With PBE+D3, we obtain for hcp Ag (P63/mmc) (remark: doubtful) an avg. Fermi velocity vF of 12.54 10⁵ m/s. Calculations on KSn3P3 (Pnma) (-1.2% uniaxial strain along [010]) with PET-MAD-S 1.6 (machine-learned potential) yield a strain-induced change in total energy of 0.911 meV/atom and a stress along the uniaxial loading direction (positive for tension) of -0.844 GPa. Calculations on a 2D slab of GaSbSe₂Te (in-plane strain: +4.5%, biaxial) with DFT (PBE) (remark: doubtful) yield an E_vac − E_CBM of 5.6 eV. With hybrid DFT (HSE06), we obtain for Al8PAs7 (Pm) (on the lattice of Ga8PAs7) a theoretical band gap of 2.1 eV. With DFT (PBEsol), we obtain for orthorhombic MnFe₂Co₂ (Fmmm) (remark: doubtful) a N(E) within ~0.2 eV of EF of 1.272 states/eV per atom. With MACE-MPA-0+D3(BJ) (machine-learned potential), we obtain for orthorhombic BaPbHf₂O₆ (Pmm2) a lowest zone-center optical phonon frequency (negative if imaginary) of 28.24 cm⁻¹. Calculations on tetragonal LaYSc₂O₆ (P4/mmm) with SevenNet-0 (machine-learned potential) (remark: without LO-TO splitting) yield a top zone-centre optical mode of 767 cm⁻¹. Calculations on ZrTi3Si4 (Pm) with DFT (r2SCAN) yield a volume of 16 Å3/atom. With HSE06@PBE, we obtain for GaP (lattice fixed to that of GaAs) a theoretical band gap of 1.6 eV. Measurements on unstrained GaP (zinc blende, F-43m) find a band gap of 2.26 eV (indirect). With rVV10, we obtain for monoclinic MnPS₃ (C2/m) (remark: not the ground state) a largest on-site spin moment of 4.245 μ_B. In the lab, MnPS3 (C2/m) shows an ordered moment of 4.43 μB (for Mn, by neutron diffraction). Calculations on orthorhombic PdIn₂Zn (Pmm2) (lattice fixed to that of PdCd₂Zn) with DFT (PBEsol) yield an average distance from each atom to its closest neighbor of 2.769 Å and a mean distance between the indium site and the 12 closest atoms of 2.888 Å. With SCAN, we obtain for Ta (Fm-3m) a N(E) within ~0.2 eV of EF of 1.130 states/eV per atom and an avg. Fermi velocity vF of 6.023 10⁵ m/s.